MnP-type tungsten monophosphide ((001)-plane biaxial strain: +3%) was studied in r²SCAN, where its lattice constant a equals 5.909 Å, its lattice constant b equals 3.364 Å, its lattice constant c equals 6.067 Å, its density equals 11.83 g/cm³, its mean distance to the nearest neighbour equals 2.472 Å and its shortest distance from W to its first shell of neighbours equals 2.472 Å. In experiments on WP (MnP-type orthorhombic, Pnma), a = 5.722, b = 3.243, c = 6.211 Å (300 K, Pnma setting, powder X-ray diffraction, on the paper's own axes). In experiments on unstrained WP (Pnma), the density is 12.365 g/cm³ (X-ray).

Within optPBE-vdW, rhombohedral nickel(III) fluoride (R-3c) is found to have a largest spin moment on one atom of 0.810 μB.

PbSnSSe (R3m) ((0001)-plane biaxial strain: +0.8%) was studied in HSE, where its volume equals 27.1 Å³/atom.

Within PET-OMAD-S (machine-learned potential), TiAg2Al (Fm-3m) is found to have a lowest optical phonon at the zone centre (negative if imaginary) of 111.3 cm⁻¹.

Within HSE, FeAlGe (P4/nmm) (shear strain of +2.25% between the [110] and [001] directions) (remark: without LO-TO splitting) is found to have a top optical phonon of 379 cm-1.

Within HSE, ordered Ga0.75Al0.25P0.25As0.75 (P3m1) ((0001)-plane biaxial strain: +1%) is found to have a calculated band gap of 1.47 eV.

KLi2LaP2 (P-3m1) was studied in GGA-PBEsol, where its energy of formation equals -0.90 eV/atom.

Within GGA-PBEsol, LiHfIrSn (F-43m) is found to have a static permittivity of 25.9.

Within GGA-PBEsol, Sc2RuFe (P4/mmm) is found to have an elastic constant C13 of 70.03 GPa, an elastic constant C33 of 195.9 GPa, an elastic constant C44 of 51.20 GPa, a largest spin moment on one atom of 1.530 μB, a Poisson's ratio (Hill average) of 0.285 and a longitudinal speed of sound in a polycrystal of 5.173 km/s.

Within DFT-LDA, TiAlGe (P-62m) (in the ScAlGe lattice) is found to have a density of states within about 0.2 eV of the Fermi level of 0.944 states/eV per atom and a largest spin moment on one atom of 0.001 μB.

Ge4S7O (P1) was studied in r2SCAN+rVV10, where its volume equals 22.3 Å³/atom.

Within r²SCAN, Ag6TeO6 (R-3) is found to have a volume of 14.3 Å³/atom.

monoclinic wolframite-type CuWO4 (P2/c) (+3% biaxial strain in the (010) plane) was studied in LDA+SOC (remark: not the ground state), where its net moment equals 0.14 μB/atom.

Within QSGW, Sc2O2S (P-3m1) is found to have a calculated band gap of 4.44 eV.

cristobalite-type PNO (I212121) (+0.8% axial strain in the [100] direction) was studied in GGA-PBEsol, where its energy relative to the unstrained cell equals 0.228 meV/atom and its uniaxial stress, positive in tension equals 0.726 GPa.

Rb2LiAgThO4 (Cm) was studied in PBEsol0+SOC (remark: without LO-TO splitting), where its top optical phonon equals 632 cm-1.